DFT results

[LDA] rutile zinc difluoride: volume = 11.0 Å³/atom; vs experiment: volume = 11.55 Å³/atom (diffraction)
[vdW-DF2] NaB3O5 (P21/c): volume = 11.5 Å³/atom; vs experiment: volume = 11.12 Å³/atom (diffraction)
[HSE] monoclinic copper germanium sulphide (No. 9): volume = 18.6 Å³/atom
[GGA-PBE] Zn2MoO4(TeO3) (P21): volume = 15.1 Å³/atom; vs experiment: volume = 14.14 Å³/atom (293 K, diffraction)
[optB86b-vdW] tetragonal zircon BiVO4 (I41/amd): volume = 14.4 Å³/atom; vs experiment: volume = 14.63 Å³/atom (diffraction)
[LDA] Ba₂B₁₀O₁₇ (No. 2): volume = 10.3 Å³/atom; vs experiment: volume = 10.64 Å³/atom (296 K, diffraction)
[HSE06+D3] LiBaB₉O₁₅ (No. 167): volume = 11.3 Å³/atom; vs experiment: volume = 11.43 Å³/atom (diffraction)
[GGA-PBE] Mn5Si3-type Zr5Si3 (P63/mcm): volume = 19.3 Å³/atom; vs experiment: volume = 18.71 Å³/atom (diffraction)
[LDA] strontium diazide (No. 70): volume = 13.8 Å³/atom
[PBE0] LuFe₂O₄ (No. 166): volume = 12.1 Å³/atom; vs experiment: volume = 12.34 Å³/atom (diffraction)
[r2SCAN+D4] NdAlGe (No. 109): volume = 22.1 Å³/atom
[AM05] B2 HfRh: volume = 16.8 Å³/atom; vs experiment: volume = 16.80 Å³/atom (diffraction)